{"compound": "rock-salt LiH", "method": "DFT-PBEsol", "volume [Å³/atom]": 8.0, "observed": "volume 8.45 Å³/atom (diffraction)"}
{"compound": "MgPtZn", "space_group": "Imma", "method": "DFT-PBEsol", "volume [Å³/atom]": 15.9}
{"compound": "Ca2AuN", "space_group": "Cmcm", "method": "DFT-PBEsol", "volume [Å³/atom]": 19.3, "observed": "volume 19.89 Å³/atom (diffraction)"}
{"compound": "Sc2InAl2N5", "space_group": "No. 44", "method": "DFT-PBEsol", "volume [Å³/atom]": 10.4}
{"compound": "LaBiAl2O6", "space_group": "I-42m", "method": "PET-MAD-S 1.6 (machine-learned potential)", "volume [Å³/atom]": 10.7}
{"compound": "Sn2SeO3", "space_group": "No. 166", "method": "r2SCAN+D3(BJ)", "volume [Å³/atom]": 16.9}
{"compound": "ordered Al0.5In0.5N", "space_group": "No. 115", "method": "PBE+D2", "volume [Å³/atom]": 13.0}
{"compound": "LaThRu6B4", "space_group": "No. 191", "method": "DFT-PBEsol", "volume [Å³/atom]": 13.3}
{"compound": "NaCuO2", "space_group": "C2/m", "method": "LDA+U", "remark": "doubtful: it relaxed to a cell whose proportions differ from the given one's by over 8%", "volume [Å³/atom]": 10.5, "observed": "volume 11.45 Å³/atom (diffraction)"}
{"compound": "CsW2O6", "space_group": "No. 227", "method": "DFT (LDA)", "volume [Å³/atom]": 15.1}
{"compound": "Fe2CoNi", "space_group": "Cm", "method": "DFT-PBE", "volume [Å³/atom]": 11.4}
{"compound": "Ge", "method": "Tersoff (force field)", "volume [Å³/atom]": 22.6, "observed": "volume 22.63 Å³/atom (diffraction)"}
{"compound": "BaPbTiSnO6", "space_group": "No. 6", "method": "optB86b-vdW+U", "volume [Å³/atom]": 13.5}
{"compound": "SnWO5", "space_group": "Pm", "method": "DFT-PBEsol", "volume [Å³/atom]": 12.8}
{"compound": "Ga5InP5As", "space_group": "P1", "method": "DFT-PBEsol", "volume [Å³/atom]": 21.5}
{"compound": "CoNi2Al2", "space_group": "No. 44", "method": "DFT-PBE", "volume [Å³/atom]": 12.1}
{"compound": "AgCrSeTe", "space_group": "No. 8", "method": "PET-OMat-S (machine-learned potential)", "volume [Å³/atom]": 23.8}
{"compound": "Cs3P2Br4Cl5", "space_group": "No. 1", "method": "DFT (r2SCAN)", "volume [Å³/atom]": 32.3}
{"compound": "VCoSi", "space_group": "Pnma", "method": "PET-OMat-S (machine-learned potential)", "volume [Å³/atom]": 12.1, "observed": "volume 12.23 Å³/atom (293 K, diffraction)"}
{"compound": "CuMgS2", "space_group": "No. 12", "method": "MACE-MPA-0 (machine-learned potential)", "volume [Å³/atom]": 17.9}
{"compound": "TiGe2O6", "space_group": "No. 15", "method": "revTPSS", "volume [Å³/atom]": 13.0}
{"compound": "Cu5Ag3", "space_group": "I4/mmm", "method": "DFT (LDA)", "volume [Å³/atom]": 13.0}
{"compound": "Sc3BiO4S2", "space_group": "Amm2", "method": "DFT-PBEsol", "volume [Å³/atom]": 14.7}
{"compound": "RuPt3", "space_group": "No. 221", "method": "DFT-PBEsol", "volume [Å³/atom]": 14.6}
{"compound": "ordered Ba0.5Sr0.5Si6", "space_group": "No. 38", "method": "PW91", "volume [Å³/atom]": 20.1}
{"compound": "Zr2GeSiO8", "space_group": "No. 44", "method": "rigid-ion Morse (force field)", "volume [Å³/atom]": 11.0}
{"compound": "GeTiO4", "space_group": "No. 113", "method": "DFT (r2SCAN)", "volume [Å³/atom]": 9.9}
{"compound": "CoAl2", "space_group": "No. 164", "method": "MACE-MPA-0 (machine-learned potential)", "volume [Å³/atom]": 14.1}
{"compound": "RbHInBP2O9", "space_group": "No. 2", "method": "PBEsol+D3(BJ)", "volume [Å³/atom]": 12.0}
{"compound": "ordered Na0.5Li0.5Cl", "space_group": "No. 123", "method": "DFT-PBEsol", "volume [Å³/atom]": 19.5}
{"compound": "TiSi", "space_group": "No. 65", "method": "DFT-PBE", "volume [Å³/atom]": 14.6}
{"compound": "Ge4TeSe3", "space_group": "R3m", "method": "DFT (LDA)", "volume [Å³/atom]": 22.4}